Simulation summary

In experiments on BaTi2O5 (C2), the volume is 12.70 Å³/atom (293 K, diffraction). We ran DFT (PBEsol) on BaTi$_{2}$O$_{5}$ (#5) and found that its volume is 12.6 Å³ per atom.

When orthorhombic WTe$_{2}$ (-1% [010] uniaxial strain) is calculated with r2SCAN+D3(BJ), the volume is 25.9 Å³ per atom.

When Au$_{5}$HCl$_{4}$ (#139) (3 GPa) is calculated with PET-OMat-S+D3(BJ) (machine-learned potential), the volume is 21.4 Å³ per atom.

Experiment gives GaAs (F-43m) a volume of 22.59 Å³/atom (diffraction). We ran GFN1-xTB (tight binding) on NaCl-type GaAs and found that its volume is 19.6 Å³ per atom.

When InGaSeTe (#187) is calculated with r2SCAN+D3(BJ), the volume is 30.1 Å³ per atom.

As measured, unstrained WSi2 (I4/mmm) has a volume of 13.48 Å³/atom (diffraction). We ran DFT-LDA on tetragonal WSi$_{2}$ (under biaxial strain of -3.6% in the (001) plane) and found that its volume is 12.4 Å³ per atom.

When HfZr$_{3}$O$_{8}$ (#115) (-2.4% [001] uniaxial strain) is calculated with MACE-MPA-0 (machine-learned potential), the volume is 11.4 Å³ per atom.

We ran DFT (PBEsol) on Hf$_{4}$Al$_{3}$C$_{6}$ (#194) and found that its volume is 11.8 Å³ per atom.